Simulation summary

DFT (PBE) predicts that TbNiPtGe (P21/c) (no spin) has a volume of 17.4 Å³ per atom.
r2SCAN meta-GGA gives hexagonal Ca3NbBi5 (P63/mcm) a calculated band gap of 0.00 eV.
r2SCAN meta-GGA predicts that orthorhombic Sr(ClO3)2 (Fdd2) has a volume of 15.1 Å³ per atom.
r2SCAN meta-GGA predicts that LiLaNb2O7 (I-4m2) has a net magnetic moment of 0.00 μB per atom.
DFT (PBE) gives tetragonal ErFe2B2 (I4/mmm) (treated as non-magnetic) a volume of 11.9 Å³ per atom. When ErFe2B2 (I4/mmm) is measured, the volume is 11.60 Å³/atom (diffraction).
DFT (PBEsol) predicts that Zr9O (C2/m) has a net magnetic moment of 0.00 μB per atom.
r2SCAN meta-GGA gives monoclinic Cs8Co2S5Br3 (Cm) (remark: the magnetic order is undecided) a largest atomic moment of 2.31 μB, a magnetisation of 0.00 T and a lead of parallel spins over the best other order of -92 meV per magnetic atom.
a fit to the RPA's screening (on r2SCAN's bands) gives tetragonal SrMgC4 (P42/nnm) an inverse range of the screening of 1.22 Å⁻¹.
r2SCAN+U fit to orders, Monte Carlo predicts that CsCo2F7 (P4/mmm) has a Néel temperature by the fit to orders of 392 K.
r2SCAN meta-GGA gives orthorhombic Zr2TiN (Cmcm) a density of 6.10 g/cm³, an energy above competing phases of 115 meV/atom, a cohesive energy of 6.16 eV/atom and a states at Fermi level of 0.54 per eV per atom.
r2SCAN meta-GGA gives tetragonal KZn4P3 (P4/mmm) a density of 4.08 g/cm³, an energy above competing phases of 11 meV/atom and a cohesive energy of 2.51 eV/atom.
DFT (PBE) gives AgF4 (Cmce) a net magnetic moment of 0.04 μB per atom.
r2SCAN+U predicts that rhombohedral Mn(AsF6)2 (R-3) has a calculated band gap of 4.25 eV.
r2SCAN meta-GGA gives perovskite CaPbO3 a shear modulus of 58 GPa and a Young's modulus of 151 GPa.
r2SCAN meta-GGA predicts that tetragonal U2O3(PO4)2 (I4/mmm) has a volume of 18.5 Å³ per atom.
r2SCAN meta-GGA gives Ba2Sr2Ni3O9 (C2) a net magnetic moment of 0.00 μB per atom.